Computed values

Formula; Space group; System; Theory; Remark; Result; expt.
monoclinic RbNaI2O6; Pm, No. 6; -; r²SCAN+rVV10; -; directionally averaged hole effective mass (harmonic mean) 0.609 m₀; -
tetragonal magnesium indium telluride; P-42m, No. 111; -; PBEsol+D3(BJ); -; heat of formation -0.36 eV per atom; -
tetragonal Pt2CuSi; P4/mmm, No. 123; in the unit cell of Rh2CuSi; rev-vdW-DF2; -; "N(E) within ~0.2 eV of EF 0.426 states/eV per atom; average band velocity magnitude at EF 5.833 10⁵ m/s"; -
monoclinic CaNi3ZnAl; P2/m, No. 10; -; r2SCAN meta-GGA; -; "minimum first-shell distance around Zn 2.531 Å; first-shell Zn bond distance (max.) 2.596 Å"; -
In3AuSb4; I-42m; on the lattice of In3GaSb4; HSE06 hybrid DFT; -; N(E) within ~0.2 eV of EF 0.533 states/eV per atom; -
InGaO3; Pcca; on the lattice of BiGaO3; DFT (PBEsol); doubtful; "direction-averaged optical dielectric constant 5.486; polarization-averaged long-wavelength refractive index 2.342"; -
cubic Ti2RuRh; Fm-3m, No. 225; -; r2SCAN meta-GGA; -; "a-axis length 6.157 Å; density ρ 8.530 g/cc; average nearest-neighbor distance 2.666 Å"; -
rhombohedral Cs3WO3F3; R3, No. 146; -; PET-OMat-S (machine-learned potential); -; "shear modulus (VRH average) 9.81 GPa; E_VRH 26.30 GPa; second-order elastic constant C11 41.99 GPa; second-order elastic constant C12 24.74 GPa; second-order elastic constant C13 20.50 GPa; second-order elastic constant C33 34.15 GPa"; -
tetragonal Y3In2Al; P4/mmm, No. 123; -; HSE06 hybrid DFT; -; V/N 25.4 Å³ per atom; -
4H-zinc monosulfide; -; uniaxially strained by +1% along [11-20]; HSE06 hybrid DFT; -; calculated Eg (direct) 3.395 eV; unstrained ZnS (4H, P63mc): band gap = 3.85 eV
WMo5Pt2; P-4m2; -; DFT (PBEsol); -; V/N 15.3 Å³ per atom; -
D019 Fe3Sn; -; uniaxially strained by +0.5% along [1-100]; HSE12; -; V/N 15.0 Å³ per atom; unstrained Fe3Sn (P63/mmc): volume = 13.98 Å³/atom (diffraction)
Cs2PbH4; I4/mmm; -; sX-LDA; -; V/N 22.4 Å³ per atom; -
TiNiRu5; P4/mmm; -; HSE06 hybrid DFT; -; bulk elastic modulus 251 GPa; -
tetragonal SrRu2GeAs; I4mm, No. 107; (001)-plane biaxial strain: +3%, cell clamped out of plane; HSE06 hybrid DFT; -; "N(E) within ~0.2 eV of EF 0.365 states/eV per atom; E_strain 29.99 meV per atom; average in-plane normal stress (+ tensile, − compressive) 8.022 GPa"; -
half-Heusler HfRhBi; -; -; N12; -; "second-order elastic constant C44 56.46 GPa; νH 0.315; polycrystalline P-wave velocity 4.082 km s⁻¹; polycrystalline shear wave velocity 2.123 km s⁻¹; ΘD (elastic) 255.6 K"; -
ScZrN2; R-3m; -; LAK; doubtful: it includes the strain energy of another functional's geometry; heat of formation -1.99 eV per atom; -
tetragonal MoSi2C3; I-4m2, No. 119; -; PET-OMAD-S (machine-learned potential); -; bulk elastic modulus 212 GPa; -
cubic Li2RhIn; F-43m, No. 216; -; PET-OMAD-S (machine-learned potential); -; V/N 15.1 Å³ per atom; -
trigonal Ba3HfTiSnO9; P3m1, No. 156; -; BLYP; -; V/N 14.8 Å³ per atom; -
orthorhombic Ga3SbNAs3; Amm2, No. 38; -; BEEF-vdW; -; heat of formation 0.07 eV per atom; -
AgHg2InS4; I-42m; +2% uniaxial strain along [001]; PET-MAD-S 1.6 (machine-learned potential); -; V/N 25.4 Å³ per atom; -
tetragonal In2Ga2BN5; I-4m2, No. 119; -; GFN1-xTB (tight binding); without LO-TO splitting; highest optical phonon frequency at Γ 763 1/cm; -
cubic trichromium silicide; Pm-3n, No. 223; -; DFT (PBEsol); without LO-TO splitting; highest optical phonon frequency at Γ 426 1/cm; -